Computed values

[r2SCAN] Dion–Jacobson layered perovskite Nb3Ca2RbO10: V/N = 14.4 Å³ per atom [expt.: volume = 13.88 Å³/atom (298 K, diffraction)]